r-BN in No. 160, +0.75% (0001) biaxial strain by rev-vdW-DF2 → V/N 9.0 Å^3/atom; vs experiment: unstrained BN (F-43m): volume 5.91 Å³/atom (diffraction)
Sc2ZnAl3 in R-3m, -0.75% biaxial strain in the (0001) plane by PBEsol → V/N 17.1 Å^3/atom
Ga2 Se1 Te2 in No. 44 by r²SCAN → V/N 30.2 Å^3/atom
B2 CoSi, +0.5% uniaxial deformation along [001] by PET-OMat-S (machine-learned potential) → V/N 10.8 Å^3/atom
Cd1 Hg5 Se2 Te4 in No. 8, at 2 GPa by r²SCAN → V/N 32.0 Å^3/atom
Ce1 O4 Sn1 in No. 123 by r²SCAN → V/N 12.2 Å^3/atom
Pb2SeTe in Pmmn by PBEsol → V/N 31.3 Å^3/atom
CrPdNi4 in F-43m by PBEsol (remark: not the ground state) → V/N 11.5 Å^3/atom
chalcopyrite CdGeP2 by PBEsol → V/N 22.2 Å^3/atom; vs experiment: volume 22.15 Å³/atom (diffraction)
Ni5 Pd1 in No. 187 by PET-OMat-S (machine-learned potential) → V/N 11.7 Å^3/atom
V2MnIr2Ru in I4mm by r²SCAN (remark: doubtful: it relaxed to a cell whose proportions differ from the given one's by over 8%) → V/N 13.9 Å^3/atom
Ag1 Cl6 Ta1 in No. 148, -0.75% (0001) biaxial strain by r²SCAN → V/N 24.9 Å^3/atom